Simulation summary

| Crystal | Symmetry | System | Functional | Remark | Result | experiment |
|---|---|---|---|---|---|---|
| Al2SiO5 | No. 58 | - | r²SCAN | - | lattice thermal conductivity along a at 300 K by the Boltzmann equation in r2SCAN 7.91 W/(m K); lattice thermal conductivity along b at 300 K by the Boltzmann equation in r2SCAN 13.01 W/(m K); lattice thermal conductivity along c at 300 K by the Boltzmann equation in r2SCAN 14.84 W/(m K); free path beyond which half of the heat is carried at 300 K by the Boltzmann equation in r2SCAN 51.6 nm; mean lattice thermal conductivity with one isotope of each element at 300 K by the Boltzmann equation in r2SCAN 11.99 W/(m K); share of the heat-carrying phonons' scattering that is by four-phonon collisions at 300 K by the Boltzmann equation in r2SCAN 5.7 % | thermal conductivity 7.57 W/(m K) (andalusite, 298 K, natural), thermal conductivity 6.57 W/(m K) (polycrystal, 303 K, steady-state) |
| Sr6Y2Al4O15 | No. 5 | - | G0W0 from r2SCAN | - | computed excess of the least direct gap over the band gap by G0W0, before the exciton 0.16 eV | - |
| ZrFeAl | No. 63 | - | r²SCAN | - | density 5.94 g/cm³; energy above competing phases 13 meV/atom; cohesive energy 5.05 eV/atom; states at Fermi level 0.58 per eV per atom | - |
| Cu3Ge | No. 221 | - | r²SCAN | - | root-mean-square Fermi velocity 10.76 10⁵ m/s; plasma frequency along a 8.53 eV; plasma frequency along b 8.53 eV; plasma frequency along c 8.53 eV | - |
| KHfTe2 | No. 164 | no spin | r2SCAN+rVV10 | - | formation energy -1.0 eV per atom | - |
| rhombohedral Zn2GeO4 | - | - | HSE06 | - | computed least direct gap 4.05 eV; density 4.72 g/cm³; energy above competing phases -47 meV/atom | band gap 4.6 eV (willemite), density 4.823 g/cm³ (R-3) |
| (0001)-oriented Rb3Ag3P2 surface | No. 166 | - | r2SCAN+rVV10 | - | surface energy 0.4 J/m² | - |
| hexagonal K3Bi | No. 194 | - | r2SCAN+rVV10 | - | bulk modulus 13 GPa | - |
| (121)-oriented SrIn2Se4 surface | No. 70 | - | r2SCAN+rVV10 | - | surface energy 0.5 J/m² | - |
| (311)-oriented YRh2 surface | No. 227 | - | r²SCAN | - | surface energy 1.9 J/m² | - |
| Ni8Si | No. 139 | - | r2SCAN, Reuss's bound at 300 K | - | Reuss bulk modulus at 300 K by r2SCAN 213.8 GPa | - |
| Nb3SBr6Cl | No. 156 | - | r2SCAN+rVV10 | - | shear modulus 20 GPa; Young's modulus 51 GPa | - |
| (118)-oriented ScPt2 surface | No. 141 | - | r²SCAN | - | work function 4.4 eV | - |
| 6H-SiC | - | - | optB86b-vdW | - | volume 10 Å³ per atom | volume 10.36 Å³/atom (6-layer polytype, diffraction) |
| ordered Mg0.5Hg0.5S | No. 115 | temperature: 300 | Boltzmann equation in PET-MAD, on a structure that the potential relaxed and DFT didn't | - | share of the lattice thermal conductivity that is tunnelling between modes at 300 K by the Boltzmann equation in a learned potential 4.00 %; share of the heat-carrying phonons' scattering that is by four-phonon collisions at 300 K by the Boltzmann equation in a learned potential 29.0 %; free path beyond which half of the heat is carried at 300 K by the Boltzmann equation in a learned potential 9.6 nm; lattice thermal conductivity along a at 300 K by the Boltzmann equation in a learned potential 3.09 W/(m K); lattice thermal conductivity along b at 300 K by the Boltzmann equation in a learned potential 3.09 W/(m K); lattice thermal conductivity along c at 300 K by the Boltzmann equation in a learned potential 1.41 W/(m K) | - |
| beta-V2N | - | - | anisotropic Eliashberg theory in r2SCAN | - | superconducting temperature by anisotropic Eliashberg theory in r2SCAN, with any correction for spin-orbit coupling 1.3 K | - |
| CdMnGa4S8 | P-4 | temperature: 300, mass of: Cd, mass: 65.4 | Boltzmann equation in r2SCAN+rVV10, with Cd's mass set to 65.4 | - | mean width of the phonons, as a share of their frequency, at 300 K by the Boltzmann equation in r2SCAN, with one element's mass changed 1.00 %; share of the lattice thermal conductivity that is tunnelling between modes at 300 K by the Boltzmann equation in r2SCAN, with one element's mass changed 1.00 %; share of the heat-carrying phonons' scattering that is by four-phonon collisions at 300 K by the Boltzmann equation in r2SCAN, with one element's mass changed 10.0 %; free path beyond which half of the heat is carried at 300 K by the Boltzmann equation in r2SCAN, with one element's mass changed 118.0 nm | - |
| Pb2PtO6 | No. 136 | - | r²SCAN | - | density 10.02 g/cm³; energy above competing phases 38 meV/atom; cohesive energy 4.00 eV/atom | - |
| Cu2ZnSiTe3S | No. 8 | - | r2SCANh | - | electronic permittivity 8.66; lowest optical vibration at Γ 63 cm⁻¹; highest vibration at Γ, with the longitudinal shift 454 cm⁻¹ | - |
| Y5Sb3 | No. 193 | - | r²SCAN | the magnetic order is undecided | magnetic moment 0.2 μB per atom | - |
| tetradymite-type Sb2Te2Se | R-3m | - | r2SCAN+rVV10 | - | lattice thermal conductivity in its best direction at 300 K by the Boltzmann equation in r2SCAN 2.55 W/(m K) | - |
| Cu2InBSe4 | No. 82 | - | r²SCAN | - | volume 21 Å³ per atom | - |
| wurtzite MgTe | P63mc | - | TASK | - | computed excess of the least direct gap over the band gap in TASK 0.01 eV | - |
| Cs2TeO3 | P321 | - | HSE06 | without LO-TO splitting | highest zone-center phonon 784 cm⁻¹ | - |